Simulation summary

Q: What does DFT (PBEsol) give for magnetite (Fe3O4) (Fd-3m) (remark: without LO-TO splitting)?
A: The highest optical phonon frequency at Γ is 624 cm^-1.
As measured, it has a highest zone-centre phonon of 668 cm⁻¹ (cubic inverse spinel, single crystal, Raman spectroscopy).

Task: estimate the BEEF-vdW result for chalcopyrite ZnGeP2 (I-42d) (remark: without LO-TO splitting).
Answer: highest optical phonon frequency at Γ 372 cm^-1
In the lab, ZnGeP2 (I-42d) shows a highest zone-centre phonon of 399 cm⁻¹ (optical phonon spectroscopy).

Q: What does B3LYP give for chromic bromide (R3̄) (remark: it relaxed far from the starting structure; without LO-TO splitting)?
A: The highest optical phonon frequency at Γ is 298 cm^-1.
Experiment gives it a highest zone-centre phonon of 278 cm⁻¹ (rhombohedral BiI3 type, single crystal, Raman spectroscopy).

Task: estimate the r2SCANh result for perovskite neodymium gallium oxide (remark: without LO-TO splitting).
Answer: highest optical phonon frequency at Γ 712 cm^-1

Task: estimate the vdW-DF2 result for barium manganese trioxide (P6₃mc) (remark: without LO-TO splitting).
Answer: highest optical phonon frequency at Γ 615 cm^-1
When it is measured, the highest zone-centre phonon is 663 cm⁻¹ (polycrystal, 300 K, infrared reflectivity).

Q: What does r2SCANh give for rutile ZnF2 (P42/mnm) (remark: without LO-TO splitting)?
A: The highest optical phonon frequency at Γ is 528 cm^-1.
When it is measured, the highest zone-centre phonon is 522 cm⁻¹ (polarized Raman scattering at room temperature).

Task: estimate the r2SCAN+rVV10 result for Cs2HfF6 (P-3m1) (remark: without LO-TO splitting).
Answer: highest optical phonon frequency at Γ 586 cm^-1

Q: What does PBE+D3 give for zinc telluride (F4̄3m) (remark: without LO-TO splitting)?
A: The highest optical phonon frequency at Γ is 182 cm^-1.
When ZnTe (F-43m) is measured, the highest zone-centre phonon is 177 cm⁻¹ (zinc blende, single crystal, 300 K, off-resonance Raman).

Task: estimate the r2SCANh result for rhombohedral diantimony tritelluride (remark: without LO-TO splitting).
Answer: highest optical phonon frequency at Γ 177 cm^-1
Measurements on it find a highest zone-centre phonon of 165 cm⁻¹ (rhombohedral, Raman spectroscopy).

Task: estimate the revTPSS result for HgCl (I4/mmm) (remark: without LO-TO splitting).
Answer: highest optical phonon frequency at Γ 266 cm^-1
In experiments on it, the highest zone-centre phonon is 270 cm⁻¹ (A1g symmetric Hg-Cl stretch, Raman).

Task: estimate the PET-MAD, harmonic, on a structure that the potential relaxed and DFT didn't result for tetragonal sodium tetrathioantimonate (P4̄2₁c) (remark: without LO-TO splitting).
Answer: highest optical phonon frequency at Γ 388 cm^-1

Task: estimate the PET-OMat, harmonic, on a structure that the potential relaxed and DFT didn't result for pyrochlore LHO (remark: without LO-TO splitting).
Answer: highest optical phonon frequency at Γ 735 cm^-1
In the lab, La2Hf2O7 (Fd-3m) shows a highest zone-centre phonon of 755 cm⁻¹ (pyrochlore, powder, highest Raman-active mode, F2g, Raman spectroscopy).

Q: What does vdW-DF3-opt2 give for wurtzite aluminium nitride (P6₃mc) (remark: without LO-TO splitting)?
A: The highest optical phonon frequency at Γ is 717 cm^-1.
Measurements on AlN (F-43m) find a highest zone-centre phonon of 646 cm⁻¹ (film, infrared spectroscopic ellipsometry).

Task: estimate the hybrid DFT (HSE06) result for wurtzite ZnO (P63mc) (remark: without LO-TO splitting).
Answer: highest optical phonon frequency at Γ 550 cm^-1
Experimentally, it has a highest zone-centre phonon of 551.7 cm⁻¹ (single crystal, 10 K, inelastic neutron scattering).

Task: estimate the r2SCAN+U result for spinel zinc chromite (remark: without LO-TO splitting).
Answer: highest optical phonon frequency at Γ 687 cm^-1
Experimentally, ZnCr2O4 (Fd-3m) has a highest zone-centre phonon of 692 cm⁻¹ (cubic spinel, single crystal, Raman scattering).

Q: What does r2SCAN+rVV10 give for 1T-zirconium disulphide (P3̄m1) (remark: without LO-TO splitting)?
A: The highest optical phonon frequency at Γ is 328 cm^-1.
Experimentally, it has a highest zone-centre phonon of 332.7 cm⁻¹ (1T trigonal (phase I), powder, Raman scattering).

Task: estimate the optB86b-vdW result for rock-salt PbSe (Fm-3m) (remark: without LO-TO splitting).
Answer: highest optical phonon frequency at Γ 50 cm^-1
In the lab, PbSe (Fm-3m) shows a zone-centre TO phonon of 44 cm⁻¹ (300 K).

Task: estimate the BLYP result for inverse spinel magnesium ferrite (Imma) (remark: without LO-TO splitting).
Answer: highest optical phonon frequency at Γ 587 cm^-1

Task: estimate the PBEsol, harmonic, on the crystal relaxed again in that result for perovskite potassium trifluorocuprate(II) (I4/mcm) (remark: without LO-TO splitting).
Answer: highest optical phonon frequency at Γ 474 cm^-1

Q: What does PBEsol, harmonic, on the crystal relaxed again in that give for zinc-blende gallium(III) antimonide (remark: without LO-TO splitting)?
A: The highest optical phonon frequency at Γ is 220 cm^-1.
When GaSb (F-43m) is measured, the highest zone-centre phonon is 226 cm⁻¹ (by Raman scattering, on a bulk sample).

Q: What does PBE+D3 give for monoclinic perovskite bismuth manganese trioxide (C2/c) (remark: without LO-TO splitting)?
A: The highest optical phonon frequency at Γ is 520 cm^-1.
As measured, BiMnO3 (C2/c) has a highest zone-centre phonon of 635 cm⁻¹ (monoclinic distorted perovskite, single crystal, 300 K, Raman).

Task: estimate the MS2 result for parascandolaite (potassium trifluoromagnesate) (remark: without LO-TO splitting).
Answer: highest optical phonon frequency at Γ 469 cm^-1
In experiments on it, the highest zone-centre phonon is 457 cm⁻¹ (at room temperature, by far-infrared reflectivity, on a single crystal).

Task: estimate the RPBE result for RbFeMo2O8 (P-3m1) (remark: without LO-TO splitting).
Answer: highest optical phonon frequency at Γ 917 cm^-1

Task: estimate the r2SCAN0 result for ceria (ceric oxide) (Fm3̄m) (remark: without LO-TO splitting).
Answer: highest optical phonon frequency at Γ 462 cm^-1
Experimentally, it has a highest zone-centre phonon of 465 cm⁻¹ (fluorite).

Task: estimate the LAK result for scheelite-type calcium wolframate (remark: without LO-TO splitting).
Answer: highest optical phonon frequency at Γ 927 cm^-1
When it is measured, the highest zone-centre phonon is 912 cm⁻¹ (scheelite, single crystal, Raman, Ag mode).

Task: estimate the PET-OMat, harmonic, on a structure that the potential relaxed and DFT didn't result for c-boron monoarsenide (remark: without LO-TO splitting).
Answer: highest optical phonon frequency at Γ 686 cm^-1
In experiments on it, the highest zone-centre phonon is 698 cm⁻¹ (zinc blende, single crystal, 294 K, Raman spectroscopy).

Q: What does PBEsol, harmonic, on the crystal relaxed again in that give for zirconium silicon sulfide (P4/nmm) (remark: without LO-TO splitting)?
A: The highest optical phonon frequency at Γ is 364 cm^-1.
As measured, it has a highest zone-centre phonon of 347 cm⁻¹ (tetragonal PbFCl-type, single crystal, 300 K, Raman spectroscopy).

Q: What does optB86b-vdW give for ytterbium(II) telluride (Fm3̄m) (remark: without LO-TO splitting)?
A: The highest optical phonon frequency at Γ is 121 cm^-1.
As measured, it has a zone-centre TO phonon of 98 cm⁻¹ (IR).

Q: What does revTPSS give for c-boron nitride (remark: without LO-TO splitting)?
A: The highest optical phonon frequency at Γ is 1024 cm^-1.
Experiment gives BN (F-43m) a highest zone-centre phonon of 1056 cm⁻¹ (zinc blende (cubic), Raman scattering).

Task: estimate the PBEsol, harmonic, on the crystal relaxed again in that result for ferroelectric sodium nitrite (remark: without LO-TO splitting).
Answer: highest optical phonon frequency at Γ 1341 cm^-1
In experiments on it, the highest zone-centre phonon is 1327 cm⁻¹ (powder, Raman).

Q: What does rev-vdW-DF2 give for rock-salt sodium bromide (remark: without LO-TO splitting)?
A: The highest optical phonon frequency at Γ is 139 cm^-1.
When NaBr (Fm-3m) is measured, the highest zone-centre phonon is 135 cm⁻¹ (film, far-infrared transmission).

Task: estimate the vdW-DF2 result for eskolaite (chromium sesquioxide) (remark: without LO-TO splitting).
Answer: highest optical phonon frequency at Γ 598 cm^-1